First-principles data

Crystal  Symmetry  Case  Method  Remark  Result  lab value
NbWS4  -  2D form, +1.6% biaxial strain in its plane  DFT (PBEsol)  without LO-TO splitting  highest phonon wavenumber at q = 0 (without LO–TO splitting) 390 1/cm  -
hexagonal zinc telluride  P63mc, No. 186  at 6 GPa  GW (G0W0@PBE)  -  calculated energy gap 2.5 eV  ZnTe (P63mc): band gap 2.3 eV (nanostructure, micro-photoluminescence of single nanowires at room temperature)
CsCl-type CuZr  -  -0.8% uniaxial strain along [110]  r2SCAN meta-GGA  -  DOS within ~0.2 eV of EF 1.336 states/eV per atom; ⟨vF⟩ 3.043 10⁵ m/s; largest local spin magnetic moment μ_spin 0.001 μ_B  -
RbLaSn2O6  P4/mmm, No. 123  -  DFT (PBEsol)  -  cell volume per atom 14 Å^3/atom  -
gallium nitride (GaN)  P63/mmc, No. 194  -  r2SCAN meta-GGA  -  polycrystalline shear wave velocity 3.788 km s⁻¹; Debye temperature ΘD from the average sound velocity 560.4 K  GaN (P63mc): transverse speed of sound 4.444 km/s (single crystal, average of measured single-crystal elastic constants), Debye temperature 600 K (298 K)
Sn3Si3P8  P-6, No. 174  at 1 GPa  DFT (PBEsol)  -  cell volume per atom 24 Å^3/atom  -
lithium tetrafluoroborate (LiBF4)  Cmcm, No. 63  -  HSE06 hybrid DFT  -  calculated energy gap 10.9 eV  -
MgAl2HfO6  P4/mmm, No. 123  -  r2SCAN meta-GGA  -  cell volume per atom 9 Å^3/atom  -
alpha-germanium telluride  -  -  DFT (PBEsol)  -  elastic stiffness constant C33 55.92 GPa; elastic stiffness constant C44 41.05 GPa; VRH Poisson's ratio 0.197; longitudinal wave velocity of the polycrystalline aggregate 3.721 km s⁻¹; polycrystalline shear wave velocity 2.287 km s⁻¹; Debye temperature ΘD from the average sound velocity 253.1 K  Poisson's ratio 0.25 (rhombohedral, ceramic, 300 K, derived from ultrasonic sound velocities), longitudinal speed of sound 3437 m/s, or 3.437 km/s, transverse speed of sound 1.74 km/s (polycrystal, 300 K, resonant ultrasound), Debye temperature 205 K (trigonal, distorted NaCl, calorimetric, three-dimensional Debye fit, 50 K to room temperature)
magnesium metavanadate (MgV2O6)  C2/m, No. 12  at 8 GPa  DFT (PBEsol)  -  calculated lowest direct band-gap energy E_dir 2.496 eV  -
Ba4Hf2ZrTiO12  I4mm, No. 107  -  PET-OMAD-S (machine-learned potential)  doubtful  cell volume per atom 14 Å^3/atom  -
NbWHf2Ge8  Pmmm  -  PBE+rVV10L  -  cell volume per atom 17 Å^3/atom  -
Hg4SSeTe2  P3m1, No. 156  +2.4% uniaxial strain along [0001]  LAK  -  calculated energy gap 0.0 eV  -
HfTi2VO8  Pmmm  -  DFT (PBE)  -  lattice parameter a 3.034 Å; unit-cell parameter b 6.622 Å; cell parameter along the c axis 6.625 Å; mass density 5.654 g/cm³; average distance from each atom to its closest neighbor 1.971 Å; smallest first-neighbour distance of titanium 1.943 Å  -
ZnPtO3  Cmcm  at 2 GPa  r2SCAN meta-GGA  -  CBM effective mass 0.92 m_0  -
Si5C4Ge  Cm, No. 8  +6.75% shear strain between [100] and [010]  DFT-LDA  -  DOS within ~0.2 eV of EF 0.102 states/eV per atom; strain energy per atom 15.04 meV per atom; σ_shear 6.249 GPa  -